Task: estimate the DFT-PBEsol result for AgZnPO4 [I-4] (+1.6% biaxial strain in the (001) plane).
Answer: cell volume per atom 14.1 Å^3/atom
In experiments on unstrained AgZnPO4 (P21/c), the volume is 14.08 Å³/atom (296 K, diffraction).

Task: estimate the optB88-vdW result for K2TlAsCl6 [R3].
Answer: cell volume per atom 31.3 Å^3/atom

Q: What does DFT-r2SCAN give for ZnRh<sub>2</sub>Ru [I-4m2, no. 119]?
A: The cell volume per atom is 13.6 Å^3/atom.

Q: What does DFT-PBEsol give for B3Al4P3As4 [R3m]?
A: The cell volume per atom is 17.8 Å^3/atom.

Q: What does rev-vdW-DF2 give for WMoTiC3 [P-6]?
A: The cell volume per atom is 10.5 Å^3/atom.

Task: estimate the MS0 result for NaFeS2 [C2/m] (remark: not the ground state; doubtful: it relaxed to a cell whose proportions differ from the given one's by over 8%).
Answer: cell volume per atom 18.6 Å^3/atom
In experiments on NaFeS2 (I222), the volume is 22.84 Å³/atom (diffraction).

Q: What does SevenNet-0 (machine-learned potential) give for Ga<sub>4</sub>Ta<sub>4</sub>Sc<sub>3</sub>Hf [I4mm, no. 107] (-1.5% strain applied along the [100] axis)?
A: The cell volume per atom is 19.3 Å^3/atom.

Q: What does HISS give for TiNb2WN4 [Pmm2]?
A: The cell volume per atom is 9.9 Å^3/atom.